Computed values

[GGA-PBE] ZrW2N3 in P-3m1: formation energy from the elements = -0.44 eV/atom
[GGA-PBE] GeNi3Si4 in R3: formation energy from the elements = -0.03 eV/atom
[PET-OMat-S (machine-learned potential)] orthorhombic Ta3SbSe16I2 in F222: formation energy from the elements = -0.39 eV/atom
[LDA] tetragonal AgCuSn in I4/mmm (remark: doubtful: it includes the strain energy of another functional's geometry): formation energy from the elements = 0.10 eV/atom
[PET-OMat-S (machine-learned potential)] ZnGeI4, 2D form: formation energy from the elements = -0.54 eV/atom
[GGA-PBEsol] orthorhombic TaW2MoN4 in Amm2: formation energy from the elements = -0.64 eV/atom
[PET-OMat-S (machine-learned potential)] HfVGe2 in R-3m: formation energy from the elements = -0.24 eV/atom
[PBE+D3(BJ)] hexagonal Mo2VReS8 in P-6m2: formation energy from the elements = -0.86 eV/atom
[LDA] BaVBi2 in I4/mmm (remark: doubtful: it includes the strain energy of another functional's geometry): formation energy from the elements = -0.23 eV/atom
[SCAN] cubic LiZnN in P-43m (remark: doubtful: it includes the strain energy of another functional's geometry): formation energy from the elements = -0.35 eV/atom [lab value: LiZnN (F-43m): formation enthalpy -137 kJ/mol, or -0.475 eV/atom (powder, high-temperature oxide melt drop solution calorimetry)]
[r²SCAN] monoclinic RuFe in Cm (remark: doubtful: it includes the strain energy of another functional's geometry): formation energy from the elements = 0.50 eV/atom
[GGA-PBE] orthorhombic Au4PbSiP4 in Amm2: formation energy from the elements = -0.02 eV/atom
[r²SCAN] TiVO4 in Pc (remark: doubtful: it includes the strain energy of another functional's geometry): formation energy from the elements = -2.96 eV/atom
[GGA-PBE] trigonal GeSi5C6 in P31m: formation energy from the elements = -0.16 eV/atom
[LDA] trigonal Be2Cd4Se3Te3 in P3m1: formation energy from the elements = -0.28 eV/atom
[PW91] orthorhombic TiWO5 in Amm2 (remark: doubtful: it includes the strain energy of another functional's geometry): formation energy from the elements = -2.63 eV/atom
[GGA-PBEsol] cubic PbZrO3: formation energy from the elements = -2.52 eV/atom
[MACE-MPA-0 (machine-learned potential)] rhombohedral HfZrSe4 in R-3m: formation energy from the elements = -1.09 eV/atom
[PBE+U] orthorhombic CdCr2As2O10 in Fddd: formation energy from the elements = -1.75 eV/atom
[PET-OMat-S+D3(BJ) (machine-learned potential)] monoclinic Zn4SSeTe2 in Pm: formation energy from the elements = -0.52 eV/atom
[revPBE] PtAl in R-3m (remark: doubtful: it includes the strain energy of another functional's geometry): formation energy from the elements = -0.78 eV/atom [lab value: PtAl (P213): formation enthalpy -47.95 kcal/mol, or -1.04 eV/atom (298 K)]
[GGA-PBE] hexagonal TaWSe4 in P-6m2 (remark: doubtful: it includes the strain energy of another functional's geometry): formation energy from the elements = -0.65 eV/atom
[r2SCAN+rVV10] Co10Rh5Ni in Pm (remark: doubtful: it includes the strain energy of another functional's geometry): formation energy from the elements = 0.00 eV/atom
[SevenNet-0 (machine-learned potential)] trigonal Mo4SSe5Te2 in P3m1, P3m1 site ordering, fraction of unlike pairs = 4% (remark: doubtful: it includes the strain energy of another functional's geometry): formation energy from the elements = -0.60 eV/atom
[MACE-MPA-0 (machine-learned potential)] orthorhombic CaSnO2 in Pmma: formation energy from the elements = -2.10 eV/atom
[PBEsol+SOC] CuAu-type InGaAs2: formation energy from the elements = -0.24 eV/atom
[GGA-PBE] VMn5P4 in Cmc21: formation energy from the elements = -0.52 eV/atom
[GGA-PBEsol] SnGe in F-43m: formation energy from the elements = 0.02 eV/atom
[GGA-PBE] trigonal Sn2Ge5Pb in P3m1: formation energy from the elements = 0.15 eV/atom
[SevenNet-l3i5 (machine-learned potential)] cubic K3SbO3 in I-43m: formation energy from the elements = -1.55 eV/atom
[r2SCAN+rVV10] sphalerite-type CdTe (remark: doubtful: it includes the strain energy of another functional's geometry): formation energy from the elements = -0.51 eV/atom [lab value: formation enthalpy -24 kcal/mol, or -0.52 eV/atom (300 K)]
[r²SCAN] orthorhombic Hf4TiC5 in Immm: formation energy from the elements = -1.12 eV/atom